According to HSE06, AlCrS4Zn (space group Imma, orthorhombic) has a maximum atom-resolved spin moment of 2.829 μ_B.

According to PBE0, the Sc_Mo defect (next to 6 S) in MoSSe (space group P-6m2, hexagonal) (1 of 8 replaced) has a maximum atom-resolved spin moment of 0.217 μ_B.

According to PBEsol, Al3O6V (space group R-3, rhombohedral) has a maximum atom-resolved spin moment of 1.784 μ_B.

At the PBE+U level, CuCrS2 (space group R3m) shows a maximum atom-resolved spin moment of 3.157 μ_B. Experimentally, CuCrS2 (R3m) has an ordered moment of 2.37 μB (for Cr, by neutron diffraction).

According to HSE06@PBE, a two-dimensional crystal of Ag2Cl6Re (space group R-3, rhombohedral) (1 layer thick) has a maximum atom-resolved spin moment of 2.177 μ_B.

At the PBEsol level, the N_O defect (5-fold site) in ordered Ba0.5Sr0.5TiO3 (space group R3m, rhombohedral) (8.33% N substitution) (remark: doubtful) shows a maximum atom-resolved spin moment of 0.475 μ_B.

According to PBE, the V_Ba^{×} defect in ordered BaZr0.5Ti0.5O3 (space group Fm-3m, cubic) (supercell size: 40 atoms) has a maximum atom-resolved spin moment of 0.000 μ_B.

According to LDA, a two-dimensional crystal of CrPSe4 (space group C2/m, monoclinic) (2 monolayers) has a maximum atom-resolved spin moment of 3.174 μ_B.

At the PBE level, the F_O defect in alpha-O2Te (1 of 16 replaced) (remark: doubtful) shows a maximum atom-resolved spin moment of 0.421 μ_B.

According to MS2, a sheet of VCrBr5Cl has a maximum atom-resolved spin moment of 2.724 μ_B.

According to HSE06, the Ge_In^{×} defect (site 2 of 3) in GeIn3SbSe7 (space group P3m1, trigonal) (supercell size: 36 atoms) has a maximum atom-resolved spin moment of 0.146 μ_B.

At the r2SCAN+rVV10 level, the (001) NbNiO4 surface (space group P2/c, monoclinic) (9.9 Å slab) shows a maximum atom-resolved spin moment of 0.849 μ_B.

According to PBE, the (100) AlF5Fe surface (space group Immm, orthorhombic) (5.4 Å slab) has a maximum atom-resolved spin moment of 3.321 μ_B.

At the PBEsol level, Se substituting for N in NaNO2 (space group Imm2) (1 in 8) (remark: doubtful) shows a maximum atom-resolved spin moment of 0.324 μ_B.

At the PBE level, MnNaO2 (space group P2/c, monoclinic) shows a maximum atom-resolved spin moment of 3.054 μ_B. When MnNaO2 (C2/m) is measured, the ordered moment is 2.92 μB (for Mn, neutron powder diffraction).

At the PBE level, CoMg2O4Zn (space group Pmm2, orthorhombic) shows a maximum atom-resolved spin moment of 2.529 μ_B.

According to r²SCAN, V4Co2Ni2SiGe3 (space group Fmm2) has a maximum atom-resolved spin moment of 0.861 μ_B.

At the PBEsol level, FeNbO4 (space group Cmmm, orthorhombic) shows a maximum atom-resolved spin moment of 4.080 μ_B.

According to r2SCAN+rVV10, As6In17P12Ru (space group Cm, monoclinic) (remark: doubtful) has a maximum atom-resolved spin moment of 0.097 μ_B.

According to LDA, a two-dimensional crystal of Bi2MnTe4 (space group R-3m, rhombohedral) (1 layer thick) has a maximum atom-resolved spin moment of 4.210 μ_B.

According to HSE06, the V_Al^{×} defect in ordered Sc0.25Ga0.5Al0.25N (space group P3m1, trigonal) (supercell size: 32 atoms) has a maximum atom-resolved spin moment of 0.552 μ_B.

At the PBE level, ordered Hf0.5Ti0.5VO4 (space group Cm, monoclinic) shows a maximum atom-resolved spin moment of 1.038 μ_B.

According to r²SCAN, the Sn_Sb defect in NbO4Sb (space group Pna21, orthorhombic) (12.5% Sn substitution) (remark: doubtful) has a maximum atom-resolved spin moment of 0.111 μ_B.

At the PBEsol level, MnS (space group R-3m, rhombohedral) shows a maximum atom-resolved spin moment of 4.038 μ_B. In the lab, MnS (α, Fm-3m) shows an ordered moment of 5 μB (for Mn, 4.2 K).

According to r2SCAN+D3(BJ), the Hf_i^{×} defect in ordered Hf0.5Zr0.125Ti0.375S2 (space group P-3m1, trigonal) (supercell size: 24 atoms) has a maximum atom-resolved spin moment of 0.000 μ_B.

According to r2SCAN+rVV10, MoRb4S4 (space group P-43m, cubic) has a maximum atom-resolved spin moment of 1.479 μ_B.

At the HSE06 level, CNiO3 (space group R-3c, rhombohedral) (remark: not the ground state) shows a maximum atom-resolved spin moment of 1.736 μ_B. In the lab, it shows an ordered moment of 1.9 μB (for Ni, at 4.5 K, by neutron diffraction, on a powder).

At the PBE level, a neutral Ti vacancy in rhombohedral BaTiO3 (space group R3m) (35-atom cell) shows a maximum atom-resolved spin moment of 0.266 μ_B.

At the HSE06 level, the (0001) surface of Fe2O3 (space group R-3c) (8.8 Å film) shows a maximum atom-resolved spin moment of 3.570 μ_B.

At the LDA level, the (11-20) CSTl2V surface (space group P-6m2, hexagonal) (3.5 Å slab) shows a maximum atom-resolved spin moment of 1.305 μ_B.

According to LDA, a two-dimensional crystal of BiI3-type Cl3Fe (2 monolayers) (remark: not the ground state) has a maximum atom-resolved spin moment of 3.672 μ_B.

At the LDA level, CdCl2-type Cl2Co shows a maximum atom-resolved spin moment of 2.449 μ_B. When it is measured, the ordered moment is 3.1 μB (rhombohedral, for Co, neutron diffraction).